Au2Ga in Fm-3m, cubic was studied in AM05, where its V/N equals 18 Å³/atom. In experiments on Au2Ga (Cmc21), the volume is 16.81 Å³/atom (diffraction).